Within MACE-MPA-0 (machine-learned potential), NbSb₂O₃ (P4/mmm) is found to have a volume of 15 A^3/atom.
Within vdW-DF-cx, TiWCu2 (P4mm) is found to have a volume of 14 A^3/atom.
Mo₂WS₆ (Cm) was studied in PET-OMAD-S+D3(BJ) (machine-learned potential), where its volume equals 16 A^3/atom.
V₂NbTaP₄ (Cm) was studied in GGA-PBEsol, where its volume equals 14 A^3/atom.
Within GGA-PBEsol, GaIn₃P₄ (P4̄3m) is found to have a volume of 24 A^3/atom.
Within GGA-PBE, KNaTa2O6 (R3) is found to have a volume of 15 A^3/atom.
SnSi₃ (I4̄2d) was studied in GGA-PBE, where its volume equals 19 A^3/atom.
When AgReO4 (I41/a) is measured, the volume is 14.18 Å³/atom (297 K, diffraction). silver perrhenate (AgReO₄) (I4₁/a) was studied in SevenNet-l3i5 (machine-learned potential), where its volume equals 15 A^3/atom.
In experiments on CuS2 (Pa-3), the volume is 16.17 Å³/atom (diffraction). Within PET-OMat-S (machine-learned potential), pyrite-type copper disulfide is found to have a volume of 16 A^3/atom.
As measured, K3B2Nb3O12 (P-62m) has a volume of 13.29 Å³/atom (diffraction). K₃B₂Nb₃O₁₂ (P6̄2m) was studied in MACE-MPA-0 (machine-learned potential), where its volume equals 14 A^3/atom.
Within MACE-MPA-0 (machine-learned potential), NiCoB (Ima2) is found to have a volume of 9 A^3/atom.
Within optB88-vdW, TiHfN₂Br₂ (P2₁/m) is found to have a volume of 20 A^3/atom.
Within GGA-PBE, Ga₅PN₃As (Cm) is found to have a volume of 15 A^3/atom.
Within SevenNet-l3i5 (machine-learned potential), Al₈P₄SbAs₃ (R3m) is found to have a volume of 23 A^3/atom.
Within PET-OMat-S (machine-learned potential), alpha-sodium cobalt oxide is found to have a volume of 10 A^3/atom.
CuAlTe2 (I-42d) was studied in SevenNet-0 (machine-learned potential), where its volume equals 28 A^3/atom.